DFT results

According to r2SCAN meta-GGA, the Pt-Li compound PtLi7 (space group Fm-3m) (remark: doubtful: the k-mesh, or the interpolation on it, may be too coarse) has a density of states within about 0.2 eV of the Fermi level of 0.324 states/eV per atom.
At the non-SCC DFTB+LJ (tight binding) level, C6H12 (space group P21/c) (at 3 GPa) (remark: doubtful) shows an electron effective mass of 5.39 m_e.
According to GGA-PBEsol, ordered Al0.5Ga0.5Br3 (space group Fm-3m) has a volume of 32 Å³/atom.
At the HSE06 hybrid DFT level, Zn2TiO4 (dizinc titanate) (space group P4322) shows a lattice constant a of 6.014 Å, a lattice constant c of 8.418 Å, a density of 5.294 g/cm³, a mean distance to the nearest neighbour of 1.951 Å, a shortest distance from Zn to its first shell of neighbours of 1.983 Å and a longest distance from Zn to its first shell of neighbours of 2.161 Å. Measurements on Zn2TiO4 (P4322) find a = 5.993, c = 8.427 Å (powder). Measurements on Zn2TiO4 (spinel, Fd-3m) find a density of 5.12 g/cm³.